DFT results

PBEsol predicts that scandium aluminum nitride (Sc3AlN4) (I4/mmm) ((001) biaxial strain, ε = +1%) (remark: without LO-TO splitting) has a highest Γ-point phonon frequency of 613 1/cm.

PBE predicts that a free-standing 2D crystal of Hf2SSe3 (remark: without LO-TO splitting) has a highest Γ-point phonon frequency of 286 1/cm.

LDA gives scandium aluminum nitride (ScAlN2) (P4/mmm) (+1.6% biaxial (110) strain at constant perpendicular cell length) (remark: without LO-TO splitting) a highest Γ-point phonon frequency of 617 1/cm.

MACE-MPA-0 (machine-learned potential) predicts that strontium calcium niobium oxide (SrCaNb2O6) (P4/mmm) (remark: without LO-TO splitting) has a highest Γ-point phonon frequency of 619 1/cm.

PBE gives CoGa2 intermetallic (P4/mmm) (remark: without LO-TO splitting) a highest Γ-point phonon frequency of 245 1/cm.

PET-MAD-S 1.6 (machine-learned potential) gives indium gallium arsenide (InGaAs2) (P3m1) (remark: without LO-TO splitting) a highest Γ-point phonon frequency of 242 1/cm.

PET-OMAD-S (machine-learned potential) gives BScN2 (P-4m2) (remark: without LO-TO splitting) a highest Γ-point phonon frequency of 796 1/cm.

PBEsol gives PbSb2O6 (P-31m) (remark: without LO-TO splitting) a highest Γ-point phonon frequency of 640 1/cm.

PET-OMAD-S (machine-learned potential) predicts that Sn2Ge3Se3Te2 (R3m) (remark: without LO-TO splitting) has a highest Γ-point phonon frequency of 178 1/cm.

LDA gives ruthenium silicide (RuSi2) (Fm-3m) (remark: without LO-TO splitting) a highest Γ-point phonon frequency of 267 1/cm.

PBE predicts that nickel disilicide (Fm-3m) (external pressure of 4.5 GPa) (remark: without LO-TO splitting) has a highest Γ-point phonon frequency of 331 1/cm.

revPBE predicts that tin silicide (SnSi7) (P-43m) (remark: without LO-TO splitting) has a highest Γ-point phonon frequency of 468 1/cm.

r2SCAN predicts that γ-titanium monoaluminide (with the lattice vectors of TiGa) (remark: without LO-TO splitting) has a highest Γ-point phonon frequency of 345 1/cm.

Measurements on unstrained ZnSb (orthorhombic, Pbca) find a highest zone-centre phonon of 195 cm⁻¹ (single crystal, infrared reflectivity). PBEsol gives orthorhombic zinc monoantimonide (Pbca) (under uniaxial strain of +2% in the [100] direction) (remark: without LO-TO splitting) a highest Γ-point phonon frequency of 202 1/cm.

PBE gives a free-standing 2D crystal of scandium indium sulfide (ScInS3) (with the lattice vectors of ScInSe3) (remark: without LO-TO splitting) a highest Γ-point phonon frequency of 366 1/cm.

PBEsol predicts that B2 ScAl ((001) biaxial strain, ε = -1.2%) (remark: doubtful: differences from other cells or methods may come from unequal k-meshes, smearings or other settings; without LO-TO splitting) has a highest Γ-point phonon frequency of 294 1/cm.

As measured, unstrained Te (hexagonal (trigonal) tellurium, P3121) has a highest zone-centre phonon of 141.1 cm⁻¹ (Raman). r²SCAN+D3(BJ) predicts that tellurium-I (+1.6% biaxial (0001) strain at constant perpendicular cell length) (remark: without LO-TO splitting) has a highest Γ-point phonon frequency of 140 1/cm.

MACE-MPA-0 (machine-learned potential) predicts that MgSnSTe (P4/mmm) (remark: without LO-TO splitting) has a highest Γ-point phonon frequency of 204 1/cm.

PET-OMat-S (machine-learned potential) gives FePb2 (P42/mnm) (remark: without LO-TO splitting) a highest Γ-point phonon frequency of 231 1/cm.

PET-MAD-S 1.6 (machine-learned potential) predicts that barium scandium niobium selenide (Ba4ScNbSe8) (C2/m) (remark: without LO-TO splitting) has a highest Γ-point phonon frequency of 290 1/cm.

r2SCAN predicts that AuZn intermetallic (Fd-3m) (remark: without LO-TO splitting) has a highest Γ-point phonon frequency of 138 1/cm.

When unstrained GaS (layered hexagonal, P63/mmc) is measured, the highest zone-centre phonon is 359 cm⁻¹ (Raman spectroscopy). PBE+D3(BJ) gives beta-gallium monosulfide (P6_3/mmc) ((0001) biaxial strain, ε = +2%) (remark: without LO-TO splitting) a highest Γ-point phonon frequency of 355 1/cm.

PBEsol predicts that molybdenum diboride (P6_3/mmc) (remark: without LO-TO splitting) has a highest Γ-point phonon frequency of 928 1/cm.

PET-OMat-S (machine-learned potential) predicts that Hf2CN (P4/mmm) (remark: without LO-TO splitting) has a highest Γ-point phonon frequency of 555 1/cm.

PBE predicts that CsRbFCl (P4mm) (remark: without LO-TO splitting) has a highest Γ-point phonon frequency of 172 1/cm.

r2SCAN gives Sr2TiNbO6 (P4/mmm) (+1.5% biaxial strain in the (001) plane) (remark: without LO-TO splitting) a highest Γ-point phonon frequency of 683 1/cm.

PET-MAD-S 1.6 (machine-learned potential) predicts that antifluorite dilithium selenide (remark: without LO-TO splitting) has a highest Γ-point phonon frequency of 337 1/cm.

PET-MAD-S 1.6 (machine-learned potential) gives Ti2W3CN4 (P3m1) (remark: without LO-TO splitting) a highest Γ-point phonon frequency of 666 1/cm.

PW91 predicts that AuCu3Sn4 intermetallic (C2/m) (remark: without LO-TO splitting) has a highest Γ-point phonon frequency of 221 1/cm.

Measurements on Si0.5Ge0.5 (diamond-type random alloy, Fd-3m) find a highest zone-centre phonon of 490 cm⁻¹ (film, 300 K, Raman scattering). GFN1-xTB (tight binding) gives zincblende SiGe (external pressure of 2 GPa) (remark: without LO-TO splitting) a highest Γ-point phonon frequency of 348 1/cm.

Experimentally, BeSe (F-43m) has a highest zone-centre phonon of 501 cm⁻¹ (film, Raman scattering). RPBE gives zinc-blende BeSe (F-43m) (remark: without LO-TO splitting) a highest Γ-point phonon frequency of 480 1/cm.

Experiment gives AlN (F-43m) a highest zone-centre phonon of 646 cm⁻¹ (film, infrared spectroscopic ellipsometry). LDA predicts that wurtzite AlN (P63mc) (on the lattice of GaN) (remark: without LO-TO splitting) has a highest Γ-point phonon frequency of 669 1/cm.